Within DFT-PBEsol, InAsNi2O6 (R3) is found to have a cell volume per atom of 10 Å³/atom.
Mn6PtAl2 (P-62m) was studied in SCAN (remark: doubtful), where its cell volume per atom equals 12 Å³/atom.
ZrTi3O8 (Cm) (at 10 GPa) was studied in DFT-PBE, where its cell volume per atom equals 12 Å³/atom.
Ti2CN (P4/mmm) (at 2 GPa) was studied in GFN1-xTB (tight binding), where its cell volume per atom equals 9 Å³/atom.
Within rigid-ion Morse (force field), Zn2SnGeO6 (R3) is found to have a cell volume per atom of 10 Å³/atom.
Within DFT-PBEsol, ZnCdGa4O8 (F-43m) (at 2.5 GPa) is found to have a cell volume per atom of 11 Å³/atom.
Au4InBi (R3) (-3% isotropic strain within the (0001) plane) was studied in PET-OMat-S+D3(BJ) (machine-learned potential), where its cell volume per atom equals 20 Å³/atom.
Experiment gives ZrSiO4 (I41/amd) a volume of 10.93 Å³/atom (diffraction). Within rigid-ion Morse (force field), zirconium silicate (Imm2) is found to have a cell volume per atom of 25 Å³/atom.
As measured, unstrained WO3 (P21/c) has a volume of 13.24 Å³/atom (diffraction). Within PET-OMat-S (machine-learned potential), γ-tungsten(VI) oxide (-2% isotropic strain within the (001) plane) (remark: doubtful) is found to have a cell volume per atom of 14 Å³/atom.
Within DFT-PBE, In6P5As (C222) is found to have a cell volume per atom of 27 Å³/atom.
Experiment gives Cs2SnI6 (Fm-3m) a volume of 43.67 Å³/atom (293 K, diffraction). Within DFT-PBEsol, cesium hexaiodostannate double perovskite is found to have a cell volume per atom of 43 Å³/atom.
In the lab, unstrained AgCl (Fm-3m) shows a volume of 21.33 Å³/atom (diffraction). Within GFN1-xTB (tight binding), NaCl-type silver chloride (+1.6% isotropic strain within the (111) plane) is found to have a cell volume per atom of 22 Å³/atom.
BiSbS3 (C2/m) was studied in PET-OMAD-S+D3(BJ) (machine-learned potential), where its cell volume per atom equals 22 Å³/atom.
Within PET-OMat-S (machine-learned potential), Be5Fe2Al4 (C2/m) (-1.2% isotropic strain within the (001) plane) is found to have a cell volume per atom of 11 Å³/atom.
ordered AlSe0.5S0.5 (Pmn21) was studied in PET-MAD-S 1.6 (machine-learned potential), where its cell volume per atom equals 25 Å³/atom.
Within PET-MAD-S 1.6 (machine-learned potential), Hf3Ru3As2P (P-6) is found to have a cell volume per atom of 16 Å³/atom.
Within PET-OMat-S (machine-learned potential), Ga2Al3P2As3 (Cm) is found to have a cell volume per atom of 22 Å³/atom.
In experiments on CuO2 (Fmmm), the volume is 18.93 Å³/atom (diffraction). copper peroxide (P42/mnm) was studied in MACE-MPA-0 (machine-learned potential), where its cell volume per atom equals 10 Å³/atom.
Ti8C5 (R-3m) (-1% isotropic strain within the (11-20) plane) was studied in DFT-PBEsol, where its cell volume per atom equals 12 Å³/atom.
TiSiC2 (P63mc) was studied in DFT-PBEsol, where its cell volume per atom equals 12 Å³/atom.
HgMgS2 (P3m1) was studied in MACE-MPA-0 (machine-learned potential), where its cell volume per atom equals 25 Å³/atom.
Within GFN1-xTB (tight binding), ordered InP0.5As0.5 (Cm) is found to have a cell volume per atom of 27 Å³/atom.
Within AM05, ordered Cd0.5Zn0.5Se (R3m) is found to have a cell volume per atom of 26 Å³/atom.
RhPtAl2 (P4/mmm) (-2.25% isotropic strain within the (001) plane) was studied in DFT (r2SCAN), where its cell volume per atom equals 14 Å³/atom.
As measured, BN (P63/mmc) has a volume of 9.04 Å³/atom (diffraction). Within GFN1-xTB (tight binding), h-BN (P63/mmc) is found to have a cell volume per atom of 9 Å³/atom.
Ti2IrPtSi4 (Pm) was studied in DFT (LDA), where its cell volume per atom equals 14 Å³/atom.
In the lab, unstrained LiMnPO4 (Pnma) shows a volume of 10.81 Å³/atom (diffraction). Within DFT-PBE, LiMnPO4 (Pnma) (+1.2% biaxial strain in the (001) plane) is found to have a cell volume per atom of 11 Å³/atom.
NaCuSc2Te4 (P4/mmm) was studied in AM05, where its cell volume per atom equals 25 Å³/atom.
Within GFN1-xTB (tight binding), InGa5N6 (Cm) (+0.5% biaxial strain in the (001) plane) is found to have a cell volume per atom of 14 Å³/atom.
CaCrBO4 (Ccc2) was studied in PBE+U, where its cell volume per atom equals 14 Å³/atom.
CoAg (P-6m2) (-2% isotropic strain within the (11-20) plane) was studied in DFT-PBEsol, where its cell volume per atom equals 13 Å³/atom.
Within DFT (LDA), CdHgTe2 (P3m1) is found to have a cell volume per atom of 34 Å³/atom.